## Li2In2GeSe6 (Cc, #9)
HSE06 results
calculated min. direct gap: 2.16 eV
calculated SOC-corrected band gap: 2.08 eV
lab value: band gap = 2.3 eV (powder), band gap = 2.3 eV

## Sn3(P2O7)2 (P2_1/c, #14)
HSE06 results
calculated band gap: 4.93 eV

## CaPt3Al2 (P6/mmm, #191)
r²SCAN results
G: 81 GPa
E: 206 GPa

## K2Sb4S7 (C2/c, #15)
r²SCAN results
G: 10 GPa
E: 25 GPa

## Fe4Si (I4/m)
r²SCAN results
mass density: 7.19 g/cc
ΔE vs. competing phases: 61 meV per atom
atomization energy per atom: 4.79 eV per atom
DOS(E_F): 0.47 per eV per atom

## CaLa2Bi2 (P4/mbm, #127)
r2SCAN+rVV10 results
G: 33 GPa
E: 80 GPa

## K8Pb3SnCl16 (C2/m)
r2SCAN+rVV10 results
V/N: 30.4 A^3/atom

## TeSe6Cl2 (C2/c, #15)
HSE06 results
calculated band gap: 2.39 eV

## ZrTa2Al4(3 2 1) surface (I4/mmm, #139)
r²SCAN results
E_vac − E_F: 4.11 eV

## Ba24AuMo7O48 (P-1, #2)
r²SCAN results
mass density: 6.32 g/cc
ΔE vs. competing phases: 19 meV per atom
atomization energy per atom: 5.55 eV per atom

## Mg5NbRh6 (P-3m1, #164)
r²SCAN results
bulk elastic modulus: 143 GPa

## BiO2(3 1 -1) surface (C2/c, #15), against: water
band alignment in G0W0 (on r2SCAN's bands) results
remark: a learned potential puts a cut that couldn't be used 0.19 J/m² lower
ionization energy (G0W0): 8.08 eV
G0W0 electron affinity: 5.57 eV
G0W0 driving force for photocatalytic hydrogen evolution at pH 7: -1.54 eV
hole driving force for water oxidation (G0W0, pH 7): 2.83 eV
lower of the HER and OER driving forces at pH 7 (G0W0): -1.54 eV

## Cu2CdGeSeS3 (Cm, #8)
DD-r2SCANH with spin-orbit coupling results
calculated band gap: 1.34 eV

## Ba2SrTeO6 (R-3), (01-12) surface
HSE06, as a correction to r2SCAN results
remark: from the mean of two faces 0.8 eV apart; about 1.3 eV less on a face of like energy
HSE06 electron affinity: 0.19 eV
HSE06 ionization potential: 5.57 eV

## α-quartz GeO2
r²SCAN results
ε_STH − ε_VBM: 2.14 eV
hole self-trapping energy: 0.813 eV

## BiThTe(0 0 1) surface (P4/nmm, #129)
r²SCAN results
surface energy per unit area: 0.42 J/m²

## Sr2Pd4In3 (Cmce)
r²SCAN results
magnetization M: 0.00 μ_B/atom

## PbNiF4 (P2_1/c, #14)
r²SCAN results
magnetization M: 0.00 μ_B/atom

## Rb2MnF8 (Pnma, #62)
r2SCAN+rVV10 results
V/N: 14.4 A^3/atom

## LiGe3P3 (Pmc2_1, #26)
r²SCAN results
magnetization M: 0.00 μ_B/atom

## AuGa (Pnma, #62)
PBEsol results
enthalpy of formation: -0.25 eV per atom

## CsBi4Se7(5 1 -2) surface (C2/m, #12)
r²SCAN results
surface energy per unit area: 0.21 J/m²

## Sc3HgN (Pm-3m), (210) surface
r2SCAN+rVV10 results
surface energy per unit area: 2.14 J/m²

## BeIn2SiN4 (I-42m, #121)
r²SCAN results
magnetization M: 0.00 μ_B/atom

## LaNb7O12 (P21/c), interstitial Ni
the study of a defect (r2SCAN, against HSE06's band edges) results
defect formation energy E_f (E_F at midgap, most favorable chemical potentials): 2.22 eV
ΔE_f of the interstitial (E_F at mid-gap, μ of the pure element): 2.14 eV

## Cd2Ti3O8 (C2/m)
DD-r2SCANH with spin-orbit coupling results
DD-r²SCANH direct–fundamental gap difference E_g,dir − E_g: 0.12 eV

## La3Rh2 (R-3, #148)
r²SCAN results
remark: the magnetic order is undecided
magnetization M: 0.04 μ_B/atom

## BiTeS (C2/m, #12), neutral V_S defect
r2SCAN+rVV10 results
ΔM_tot per vacancy: 0.00 μB

## Zr6O2N (P-31m, #162)
r²SCAN results
V/N: 15.9 A^3/atom

## Bi4Ge3O12 (I-43d)
an optimally tuned hybrid with spin-orbit coupling results
calculated band gap: 5.13 eV
lab value: band gap = 4.1 eV (eulytite, 298 K, approximate)

## HfV2Ga4 (I4/mmm)
r²SCAN results
site magnetic moment (max.): 1.38 μB
μ_0M: 0.00 T
Fermi-level spin polarization magnitude: 0.00 %
min(E_non-FM) − E_FM: -94 meV per magnetic atom

## MgTa2O6 (P4_2/mnm, #136)
HSE06 results
frequency of the most intense Raman mode above 50 cm⁻¹ calculated with HSE06: 704 cm^-1
HSE06 differential Raman cross section per unit volume of the most intense peak above 50 cm⁻¹: 122.4 10⁻⁹ per cm and steradian
total Raman scattering efficiency above 50 cm⁻¹ (HSE06, LO modes excluded): 420.1 10⁻⁹ per cm and steradian
fraction of the total integrated Raman intensity in the strongest peak (HSE06): 29 %
highest Γ-point phonon frequency without LO–TO splitting (HSE06): 903 cm^-1